Simulation summary

With r²SCAN, we obtain for LiPb2O2Br (Pmmn, orthorhombic) an atomic volume of 22 Å³/atom. With r²SCAN, we obtain for MnFePt2 (P4/mmm, tetragonal) a crystal density of 14.56 g/cm^3, an energy above the lowest-energy combination of other phases of 42 meV per atom, a crystal binding energy relative to isolated atoms of 5.32 eV atom⁻¹ and a N(EF) of 0.70 per eV per atom. Calculations on SrIr2As2 (I4/mmm, tetragonal) with r²SCAN yield a B0 of 98 GPa. Calculations on ScCrCoB6 (Pmma, orthorhombic) with GGA-PBE yield a magnetic moment per atom of 0.0 μB/atom. Calculations on Hf6Ni8Ir8Si7 (Fm-3m, cubic) with PET-OMAD, Reuss's bound at 300 K (on a structure that the potential relaxed and DFT didn't) yield a Reuss-averaged bulk modulus BR at room temperature (ML potential) of 209 GPa. With GGA-PBE, we obtain for La2Zn17 (R-3m) a magnetic moment per atom of 0.0 μB/atom. Calculations on NaZn(CO3)(OH) (Pc, monoclinic) with r2SCAN+rVV10 yield a heat of formation of -1.6 eV atom⁻¹. Calculations on Zr5AgSb3 (P63/mcm, hexagonal) with r²SCAN yield an atomic volume of 21 Å³/atom. Calculations on LiNi3Fe2O8 (R-3m) with r²SCAN yield a calculated minimum vertical gap between the valence and conduction bands of 0.97 eV. In experiments on MgZn2 (P63/mmc), the volume is 16.23 Å³/atom (diffraction). Calculations on η-MgZn2 with GGA-PBE yield an atomic volume of 17 Å³/atom. With r²SCAN, we obtain for AgCu(SeO3)2 (P21/m, monoclinic) a calculated minimum vertical gap between the valence and conduction bands of 0.46 eV. With r2SCAN+U, we obtain for NiAlBO4 (Imma, orthorhombic) a magnetic moment per atom of 0.0 μB/atom. With GGA-PBE, we obtain for Sr2LuBiO6 (P21/c) a magnetic moment per atom of 0.0 μB/atom. Calculations on OsO2F (C2, monoclinic) with r2SCAN+rVV10 yield a heat of formation of -1.4 eV atom⁻¹. Calculations on Cs2Cd3SnAs4 (Ibam, orthorhombic) with r2SCAN+rVV10 yield a heat of formation of -0.5 eV atom⁻¹. With rev-vdW-DF2, we obtain for matlockite-type strontium fluoroiodide a crystal density of 4.87 g/cm^3 and an energy above the lowest-energy combination of other phases of -52 meV per atom. With PBEsol+DMFT at 300 K, we obtain for MgMnVTe3 (P-6c2, hexagonal) (double counting: following, kelvin: 300) a magnetic-ion contribution to the states at the poorer edge of the DMFT gap (0 if there is no gap or a wide band sets it) of 27 %. With r2SCAN+D4, we obtain for lutetium molybdate (Lu2Mo3O12) (Fmm2, orthorhombic) an atomic volume of 16 Å³/atom. Calculations on Ga2AlS3Cl3 (Pc, monoclinic) with GGA-PBE yield a heat of formation of -1.0 eV atom⁻¹. Calculations on BeZrN2 (I-42d, tetragonal) with r²SCAN yield a crystal density of 5.28 g/cm^3, an energy above the lowest-energy combination of other phases of 361 meV per atom and a crystal binding energy relative to isolated atoms of 5.97 eV atom⁻¹. With r²SCAN, we obtain for Gd4Mg2Pd3 (Cmmm, orthorhombic) a crystal density of 7.44 g/cm^3, an energy above the lowest-energy combination of other phases of 34 meV per atom, a crystal binding energy relative to isolated atoms of 4.13 eV atom⁻¹ and a N(EF) of 0.70 per eV per atom. Calculations on Li3CrH2O2 (Cmmm, orthorhombic) with PBE0 yield a heat of formation of -1.4 eV atom⁻¹. With r2SCAN+rVV10, we obtain for ReCl4 (I4/mmm) a magnetic moment per atom of 0.0 μB/atom. Calculations on Bi2Se2S (R-3m, rhombohedral) with HSE yield a calculated E_gap of 0.8 eV.